First-principles data

Q: What does DFT-PBE give for In2GaAl3As6 in P3m1?
A: The volume is 25.5 Å3/atom.

Q: What does PET-OMat-S (machine-learned potential) give for NiInSn in Amm2?
A: The heat of formation is -0.06 eV per atom.

Q: What does DFT-PBE give for rock-salt sodium bromide in Fm-3m ((111) biaxial strain, ε_∥ = +1.5%, ε_⊥ = 0)?
A: The static dielectric constant is 7.5.
In experiments on unstrained NaBr (Fm-3m), the static permittivity is 6.37.

Q: What does GFN1-xTB (tight binding) give for Ga4Al3As7 in Cm ((100) in-plane biaxial strain of -1.2%)?
A: The strain-induced change in total energy is 2.467 meV atom⁻¹ and the average in-plane stress (σ_xx + σ_yy)/2 (tensile > 0) is -1.468 GPa.

Q: What does WC give for Cd2Sc2InGaO8 in C2/m (-3% biaxial strain in the (010) plane) (remark: doubtful)?
A: The direction-averaged hole mass m_h (harmonic mean) is 1.384 m0.

Task: estimate the CHGNet 0.3.0 (machine-learned potential) result for ScGaAl2O6 in R3 ((0001) in-plane biaxial strain of +1.5%).
Answer: strain-induced change in total energy 5.059 meV atom⁻¹ and average in-plane stress (σ_xx + σ_yy)/2 (tensile > 0) 5.283 GPa

Q: What does DFT-r2SCAN give for YSc2In2N5 in Imm2 (-0.8% biaxial strain in the (001) plane)?
A: The lowest Γ-point phonon frequency excluding acoustic modes (imaginary reported as negative) is 104.9 cm^-1, the average electronic part of the relative permittivity is 8.319 and the direction-averaged n(0) is 2.884.

Task: estimate the DFT (LDA) result for Ge2VSbS5 in P3m1 (remark: doubtful: it includes the strain energy of another functional's geometry).
Answer: heat of formation -0.56 eV per atom

Q: What does DFT (LDA) give for caesium selenide in P63/mmc?
A: The calculated lowest direct bandgap is 2.109 eV.

Task: estimate the PBE+D3(BJ) result for CdI2-type tin(IV) selenide (+1.5% [1-100] uniaxial strain) (remark: without LO-TO splitting).
Answer: highest-frequency Γ mode without LO–TO splitting 238 cm^-1

Q: What does DFT (LDA) give for Tl2CdSnTe4 in I-42m (+0.75% uniaxial strain along [110]) (remark: doubtful)?
A: The average electron effective mass is 0.17 m0.

Task: estimate the DFT-PBEsol result for ZnGe2O5 in Cmcm (remark: doubtful).
Answer: direction-averaged hole mass m_h (harmonic mean) 1.276 m0

Q: What does HSE06@PBE give for ordered In0.5Al0.5P in R3m (at p = 8 GPa)?
A: The calculated band gap E_g is 1.86 eV.
Experimentally, In0.5Al0.5P (alloy, F-43m) has a smallest direct gap of 2.69 eV (film, 5 K).

Q: What does DFT-r2SCAN give for Pt4SSe4Te3 in P3m1 ((0001) in-plane biaxial strain of +1.5%) (remark: doubtful: the average over energy may be far from the value at the Fermi level itself, and can even change the other way)?
A: The density of electronic states g(E) within roughly 0.4 eV on either side of the Fermi level is 0.285 states/eV per atom.

Task: estimate the DFT-r2SCAN result for cubic BFO (remark: doubtful: it includes the strain energy of another functional's geometry).
Answer: E − E(R3c) 163.8 meV atom⁻¹

Q: What does PBE+D3(BJ) give for β-manganese dioxide (remark: not the ground state)?
A: The volume is 9.4 Å3/atom.
Experimentally, it has a volume of 9.24 Å³/atom (diffraction).

Task: estimate the DFT-PBEsol result for Ta3NiSi4 in Pm (remark: doubtful: the average over energy may be far from the value at the Fermi level itself, and can even change the other way).
Answer: density of electronic states g(E) within roughly 0.2 eV on either side of the Fermi level 0.439 states/eV per atom

Q: What does DFT-HSE06 give for Nb2TiVO8 in Cm ((001) in-plane biaxial strain of -1.6%)?
A: The largest single-site spin moment (m_max) is 1.395 Bohr magnetons.

Task: estimate the DFT-PBEsol result for Li2MgMn3O8 in R-3m (-1.2% uniaxial strain along [0001]).
Answer: largest single-site spin moment (m_max) 2.766 Bohr magnetons, strain-induced change in total energy 0.879 meV atom⁻¹ and uniaxial stress σ (positive in tension) -2.167 GPa
In the lab, unstrained Li2MgMn3O8 (cation-ordered cubic spinel, P4332) shows an ordered moment of 3 μB (powder, for Mn, 1.8 K, SQUID magnetisation isotherm up to 7 T).

Task: estimate the HSE06@PBE result for Na3As-type sodium antimonide.
Answer: calculated lowest direct bandgap 1.020 eV
Experiment gives it a band gap of 1.1 eV (hexagonal, n-type photocathode).

Task: estimate the DFT (LDA) result for HfGe2SiO8 in Pm ((001) in-plane biaxial strain of +1.6%) (remark: doubtful: it includes the strain energy of another functional's geometry).
Answer: strain-induced change in total energy 8.175 meV atom⁻¹

Task: estimate the DFT-PBEsol result for a freestanding sheet of TiMoS2Se2 (remark: doubtful).
Answer: vacuum work function 5.45 eV

Task: estimate the DFT-PBE result for Cu3Al5 in Pmm2 (uniaxial strain ∥ [001]: -2.25%, transverse dimensions constant).
Answer: density of electronic states g(E) within roughly 0.2 eV on either side of the Fermi level 0.334 states/eV per atom and uniaxial stress σ (positive in tension) -3.567 GPa

Q: What does DFT-PBE give for antifluorite rubidium selenide ((110) in-plane biaxial strain of +0.8%)?
A: The theoretical density is 3.071 g/cm3, the mean nearest-neighbor separation is 3.515 Å, the shortest center-to-vertex distance in the Rb coordination polyhedron is 3.515 Å, the largest Rb–ligand distance in the first coordination shell is 3.539 Å and the out-of-plane strain normal to (110) is -0.672 %.
In the lab, unstrained Rb2Se (Fm-3m) shows a density of 3.22 g/cm³.